Simulation summary

[B3PW91] tetragonal BeCdSe₂ (P4̄m2, tetragonal): calculated lowest direct bandgap = 2.820 eV
[SCAN] trigonal Ge₅Si₂C (P3m1, trigonal), +0.75% uniaxial deformation along [112̄0]: N(E) within ~0.2 eV of EF = 0.064 states/eV per atom
[SevenNet-0+D3(BJ) (machine-learned potential)] monoclinic AlGa₃CO₄ (Cc, monoclinic): formation energy = -1.60 eV/atom
[SevenNet-0 (machine-learned potential)] trigonal Sc₂O₂S (P3̄m1, trigonal) (remark: without LO-TO splitting): maximum zone-center phonon frequency (no LO-TO splitting) = 484 cm⁻¹
[SevenNet-0+D3(BJ) (machine-learned potential)] tetragonal K₂SrSnTe₄ (I4̄2m, tetragonal), +0.75% uniaxial deformation along [100]: atomic volume = 34.1 Å³ per atom
[WC] monoclinic CaP₄ (P2₁/c, monoclinic) (remark: doubtful: it includes the strain energy of another functional's geometry): formation energy = -0.49 eV/atom
[MS-B86bl] AlB2-type NbB2 (P6/mmm), +2.4% shear strain between [11-20] and [0001]: calculated energy band gap = 0.00 eV [experiment: unstrained NbB2 (AlB2 type, P6/mmm): band gap = 0 eV (a metal, no gap)]
[PBEsol] orthorhombic Li₃Lu₂ScPt₃Ge₃ (Imm2, orthorhombic) (remark: without LO-TO splitting): maximum zone-center phonon frequency (no LO-TO splitting) = 385 cm⁻¹
[HSE06] CePdSb (P63/mmc): atomic volume = 24.8 Å³ per atom
[PET-OMat-S (machine-learned potential)] tetragonal ScMgAu₂ (P4/mmm, tetragonal): formation energy = -0.74 eV/atom
[HSE06] trigonal Pb₅ZnS₆ (P3̄m1, trigonal): crystal density = 7.251 g cm⁻³, mean nearest-neighbour distance = 2.891 Å, cell length a = 4.106 Å, c = 20.29 Å, average Zn-site bond length (6 nearest neighbors) = 2.694 Å
[HSE06] rhombohedral Mg₃N₂ (R3̄c, rhombohedral), at p = 16 GPa: calculated energy band gap = 3.01 eV [experiment: Mg3N2 (Ia-3) at ambient pressure: band gap = 2.8 eV]
[GFN1-xTB (tight binding)] cubic diamond (C) (remark: without LO-TO splitting): maximum zone-center phonon frequency (no LO-TO splitting) = 1320 cm⁻¹ [experiment: highest zone-centre phonon = 1331 cm⁻¹ (diamond, Raman)]
[r2SCAN] Mg2Be3S2Se3 (R3m): crystal density = 3.231 g cm⁻³, mean nearest-neighbour distance = 2.255 Å, cell length a = 3.769 Å, c = 47.20 Å, average Be-site bond length (4 nearest neighbors) = 2.257 Å
[PET-OMat-S (machine-learned potential)] tetragonal TiGeO₄ (I4̄m2, tetragonal), under biaxial strain of -1% in the (001) plane: E(ε) − E(0) = 1.862 meV atom⁻¹, ⟨σ∥⟩ (tension positive) = -2.592 GPa
[r2SCAN+SOC] monoclinic TiTaSi₂ (P2/m, monoclinic): N(E) within ~0.2 eV of EF = 0.696 states/eV per atom, average electron speed at the Fermi level = 4.561 10⁵ m/s